1. Bi₄Pb₇Se₁₃ (C2/m): DFT (r2SCAN) average volume per atom 30 A^3/atom [experimental value: volume = 28.43 Å³/atom (100 K, diffraction)]
2. NiMn (P4/mmm): DFT (LDA) average volume per atom 10 A^3/atom [experimental value: volume = 11.89 Å³/atom (diffraction)]
3. PrScO3 (Pnma): r2SCANh average volume per atom 13 A^3/atom [experimental value: volume = 13.01 Å³/atom (298 K, diffraction)]
4. chalcopyrite ZnGeAs₂ (I-42d): PBE+D3 average volume per atom 23 A^3/atom [experimental value: volume = 22.40 Å³/atom (diffraction)]